* Sb6STe8 (space group Cm), neutral Te-on-Sb antisite (site 2 of 4), 30-atom cell, from the pure elements: rVV10 formation enthalpy 0.9 eV
* Zn<sub>2</sub>Fe (space group I4<sub>1</sub>/amd, no. 141), (001)-oriented surface, 10.9 Å thick film: PBEsol average nearest-neighbor distance 2.534 angstrom, slab thickness d between the centres of the outermost atoms 9.437 angstrom, shortest interatomic contact 2.487 angstrom
* ZrTiSn (space group P31m), neutral Ti-on-Zr antisite, 27-atom cell, from the pure elements: optB88-vdW (remark: doubtful: it includes the strain energy of another functional's geometry) formation enthalpy 0.6 eV
* Sb2SeTe2 (space group P-1), sheet, 1 layer: rVV10 calculated electronic band gap 0.6 eV [measured: bulk Sb2SeTe2 (R-3m): band gap = 0.34 eV (296 K, optical transmission)]
* AlScY<sub>2</sub>O<sub>6</sub> (space group P2<sub>1</sub>/c, no. 14), lutetium incorporated on the yttrium sublattice, 1/8 substitution: PET-OMat-S (machine-learned potential) ΔE<sub>sub</sub> -0.1 eV
* cubic GaAs, titanium incorporated on the gallium sublattice, 1/16 substitution: r2SCAN net spin magnetic moment per cell 1.001 μ_B, largest single-site spin moment (m<sub>max</sub>) 0.822 μ_B
* Ga<sub>3</sub>P<sub>2</sub>As (space group C2/m, no. 12), neutral gallium vacancy (next to 1 Ga and 3 P), 36-atom supercell: HSE06 calculated largest energy gap near the Fermi level 0.638 eV, calculated energy gap between occupied and unoccupied states 0.000 eV
* Nb5Se4 (space group I4/m), N substituting for Se, 1 in 12: r2SCAN ΔE<sub>sub</sub> 1.0 eV
* Ba1 Ca1 Ge1 S4 (space group No. 11), N dopant on a S site (site 1 of 3), substitution level 1/16: TASK net spin magnetic moment per cell 1 μ_B, largest single-site spin moment (m<sub>max</sub>) 0.631 μ_B
* InAg<sub>2</sub>Sr<sub>2</sub> (space group C2/c, no. 15), (010)-oriented surface, 9.1 Å thick film: PBEsol surface energy per unit area 0.8 J/m2
* Pt<sub>6</sub>CrNb (space group P4/mmm, no. 123), neutral niobium vacancy, 32-atom supercell: HSE06 average DOS within approximately ±0.4 eV of the Fermi level 0.570 states/eV per atom, electron spin polarization in an energy window around E<sub>F</sub> 12.71 %, largest single-site spin moment (m<sub>max</sub>) 3.560 μ_B
* AgPd<sub>2</sub>Mg (space group P4/mmm, no. 123), neutral silver vacancy, 32-atom supercell, referenced to the pure elements: r2SCAN formation enthalpy 1.5 eV
* Cs2InBr2Cl3 (space group Fmm2): PET-OMat-S+D3(BJ) (machine-learned potential) transverse sound velocity v<sub>t</sub> of the polycrystalline aggregate 0.991 km s⁻¹, elastic Debye temperature θ<sub>D</sub> 98.47 K
* Bi<sub>3</sub>La<sub>8</sub>Te<sub>4</sub>Se (space group R-3m, no. 166), tungsten incorporated on the bismuth sublattice, 1/6 substitution: rev-vdW-DF2 average DOS within approximately ±0.4 eV of the Fermi level 0.461 states/eV per atom
* Pt<sub>3</sub>Mo (space group P4/mmm, no. 123), rhenium incorporated on the molybdenum sublattice, 1/9 substitution: MACE-MPA-0 (machine-learned potential) ΔE<sub>sub</sub> 0.5 eV
* PbNiK<sub>2</sub>N<sub>6</sub>O<sub>12</sub> (space group Fm-3, no. 202), neutral oxygen vacancy, 44-atom supercell, referenced to the pure elements: HSE06 (remark: doubtful: it includes the strain energy of another functional's geometry) formation enthalpy 2.5 eV